{"compound": "hcp Ag", "space_group": "P63/mmc", "system": "started as hcp", "observed": "volume = 17.81 Å³/atom (diffraction)", "method": "SCC-DFTB (tight binding)", "volume [Å³/atom]": 19.3}
{"compound": "cubic ordered InSb0.25As0.75", "space_group": "P-43m", "method": "PW91", "remark": "doubtful", "Vickers hardness (empirical estimate) [GPa]": 2.615, "longitudinal speed of sound in a polycrystal [km/s]": 3.592, "transverse speed of sound in a polycrystal [km/s]": 1.789, "elastic Debye temperature [K]": 190.4}
{"compound": "Zn4SSeTe2", "space_group": "P3m1", "method": "PBEsol", "volume [Å³/atom]": 24.2}
{"compound": "trigonal Pb2HgSe3", "space_group": "P-3m1", "system": "at 3 GPa", "method": "PBE", "remark": "doubtful: the gap is so narrow that the bands may be crossed or inverted", "calculated smallest direct gap [eV]": 0.441}
{"compound": "rhombohedral silicon carbide", "space_group": "R-3m", "method": "r2SCAN+rVV10", "density of states within about 0.2 eV of the Fermi level [states/eV per atom]": 0.127}
{"compound": "rhombohedral AlCdInO4", "space_group": "R3m", "method": "r2SCAN", "electron effective mass [m_e]": 0.26}
{"compound": "rhombohedral Bi2RuFeO6", "space_group": "R3", "system": "(0001) biaxial strain, ε = +1%", "method": "PBE", "spin polarisation near the Fermi level [%]": 27.49, "largest spin moment on one atom [μB]": 3.571}
{"compound": "orthorhombic ScNbSi", "space_group": "Fmmm", "system": "+2.25% [001]/[010] shear strain", "method": "vdW-DF-cx", "density of states within about 0.2 eV of the Fermi level [states/eV per atom]": 0.575}
{"compound": "monoclinic ordered Sc0.5In0.5N", "space_group": "C2/m", "system": "(001) biaxial strain, ε = +0.75%", "method": "LDA", "energy relative to the unstrained cell [meV/atom]": 1.611, "mean in-plane stress, positive in tension [GPa]": 3.186}
{"compound": "rhombohedral Mn2Ag4GaSn", "space_group": "R-3m", "method": "PET-OMat-S (machine-learned potential)", "remark": "without LO-TO splitting", "highest zone-center phonon [cm-1]": 164}
{"compound": "cubic tungsten phosphide", "space_group": "Fm-3m", "system": "at 10 GPa", "observed": "WP (Pnma) at ambient pressure: volume = 14.39 Å³/atom (diffraction)", "method": "AM05", "volume [Å³/atom]": 14.2}
{"compound": "tetragonal YSc2InN4", "space_group": "I-4m2", "method": "PBE0", "calculated band gap [eV]": 2.47}